hcp rhenium (P63/mmc) was studied in DFT-r2SCAN, where its mean atomic volume equals 14.7 Å³ per atom. In the lab, it shows a volume of 14.71 Å³/atom (diffraction).
Li4CuZnGe2 (P-4m2) was studied in r2SCAN+rVV10, where its reflectance contrast between polarisations at 633 nm equals 1 points and its a* minus b* in the CIE L*a*b* colour space equals 10.
Within r2SCAN+rVV10, CdGa6As4Se4 (P-42m) is found to have a calculated band gap of 1.09 eV.
alpha-zinc diphosphide was studied in r2SCANh, where its mean atomic volume equals 19.7 Å³ per atom. In experiments on it, the volume is 19.82 Å³/atom (diffraction).
Within DFT-r2SCAN, lanthanum beryllate (C2/c) is found to have a magnetic moment per atom of 0.00 μ_B/atom.
Within DFT-r2SCAN, KNaTaWO6 (R3m) is found to have a r2SCAN resistivity of a square wire of width 8 nm at 300 K of 40.5 μΩ-cm.
Within r2SCAN+U, ScAlB2O6 (C2/c) (nonmagnetic calculation) is found to have a mean atomic volume of 8.1 Å³ per atom.
Rb2Si4O9 (C2/m) was studied in DFT-r2SCAN, where its mean atomic volume equals 16.4 Å³ per atom.
Within DFT-r2SCAN, K3TlZn2Si2Te8 (P222) (temperature: 300) is found to have a r2SCAN BTE lattice thermal conductivity along c at 300 K of 0.78 W m⁻¹ K⁻¹.
Within r2SCAN+U, TiV2O7 (Pna21) (temperature: 300) is found to have a κ_ph ∥ c (300 K, BTE, r2SCAN with Hubbard U) of 1.58 W m⁻¹ K⁻¹.
Within DFT-r2SCAN, calcium-ferrite-type CaGa2O4 (Pnma) is found to have a mean atomic volume of 10.3 Å³ per atom. When CaGa2O4 (P21/c) is measured, the volume is 13.29 Å³/atom (diffraction).
Within DFT-r2SCAN, the (121) GdNbO3 surface (Pca21) (remark: may be polar) is found to have a surface energy γ of 1.59 J/m2.